crystal & space group & case & measured & functional & remark & result \\
\hline
infinite-layer LaNiO2 & - & - & - & DFT (r2SCAN) & - & formation energy per atom -2.46 eV per atom \\
tetragonal NiTa2O6 & P4_2/mnm & - & - & DFT (r2SCAN) & - & net magnetic moment μ 0.22 μB/atom \\
AlB2-type ZrB2 & P6/mmm & - & volume 10.18 Å³/atom (diffraction) & vdW-DF3-opt2 & - & volume per atom 10.2 A^3/atom \\
chalcopyrite ZnSnAs2 & I-42d & - & - & SCAN & - & elastic modulus C33 95.3 GPa; elastic modulus C44 46.7 GPa; elastic modulus C66 46.3 GPa \\
tetragonal RuIn3 & P4_2/mnm & - & - & vdW-DF2 & - & formation energy per atom -0.06 eV per atom \\
monoclinic AuCl3 & P2_1/c & - & formation enthalpy -117.6 kJ/mol (298.15 K) & B3LYP & it relaxed far from the starting structure & formation energy per atom -0.34 eV per atom \\
cubic CePt2 & Fd-3m & - & - & revTPSS & - & net magnetic moment μ 0.27 μB/atom \\
monoclinic In4(P2S6)3 & P2_1/c & - & - & revTPSS & it relaxed far from the starting structure & unit cell dimension a 8.340 angstrom; unit-cell edge length b 10.581 angstrom; lattice parameter c 18.341 angstrom; β 104.59 degrees \\
perovskite SmScO3 & - & - & volume 12.70 Å³/atom (diffraction) & LAK & - & volume per atom 13.0 A^3/atom \\
tetragonal Cd12Ge17B8O58 & P-4 & based on the r2SCAN crystal structure & Cd12Ge17B8O58 (phase not stated): band gap 4.27 eV (powder) & HISS & - & theoretical band gap Eg 4.81 eV \\
La2MgTiO6 & P21/c & - & a = 5.564 Å (powder XRD, on the paper's own axes) & revPBE+D3 & - & unit cell dimension a 5.547 angstrom; unit-cell edge length b 5.592 angstrom; lattice parameter c 9.610 angstrom; β 125.17 degrees \\
monoclinic CuMnO2 & C2/m & - & bulk modulus 116 GPa (monoclinic distorted delafossite, powder, synchrotron XRD in diamond anvil cell) & rev-vdW-DF2 & - & bulk elastic modulus 116 GPa \\
α-Fe2O3 & - & - & formation enthalpy -824.2 kJ/mol (α, 298 K) & HSE06+D3 & - & formation energy per atom -1.77 eV per atom \\
monoclinic ErCl3 & C2/m & - & formation enthalpy -998.7 kJ/mol (298 K) & LAK & - & formation energy per atom -2.69 eV per atom \\
cubic BaTiO3 & - & - & C44 119 GPa (cubic) & r2SCAN+D3 & - & elastic modulus C33 326 GPa; elastic modulus C44 135 GPa; elastic modulus C66 135 GPa \\
alpha-MoSi2 & I4/mmm & - & a = 3.206, c = 7.877 Å (tetragonal) & hybrid DFT (HSE06) & - & unit cell dimension a 3.188 angstrom; lattice parameter c 7.803 angstrom \\
double perovskite Ba2YTaO6 & Fm-3m & - & a = 8.435 Å (diffraction) & DFT-PBE & - & unit cell dimension a 8.511 angstrom \\
orthorhombic BiPS4 & Ibca & - & - & HSE06+D3 & - & formation energy per atom -0.37 eV per atom \\
GdN & Fm-3m & - & saturation moment per atom 3.3 μB (0 K) & r2SCAN0 & - & net magnetic moment μ 3.50 μB/atom \\
tetragonal Ba9SrTi10O30 & P4 & - & - & PBE0 & - & volume per atom 12.8 A^3/atom \\
orthorhombic BaMgF4 & Cmc2_1 & - & shear modulus 33.18 GPa (orthorhombic, 293 K, Hill average of measured single-crystal constants, ultrasonic pulse), Poisson's ratio 0.269 (orthorhombic, 293 K, Hill average of single-crystal constants, ultrasonic pulse) & r2SCANh & - & shear modulus of a randomly oriented polycrystal 34.7 GPa; isotropic Young's modulus 87.7 GPa; Poisson's ratio (polycrystalline average) 0.263; elastic modulus C11 144 GPa; elastic modulus C12 35.1 GPa; elastic modulus C13 67.9 GPa \\
YbPO4 & I41/amd & - & - & r2SCAN+rVV10 & with HSE06's ε∞ & highest Γ-point phonon frequency including LO-TO splitting 1217 cm^-1 \\
tetragonal BiOI & P4/nmm & on the r2SCAN+rVV10 structure & band gap 1.89 eV & hybrid DFT (HSE06) & - & theoretical band gap Eg 2.33 eV \\
orthorhombic SiS2 & - & after r2SCAN+rVV10 structural relaxation & formation enthalpy -250 kJ/mol (298 K, thermochemical tables) & RPA & - & formation energy per atom -0.78 eV per atom \\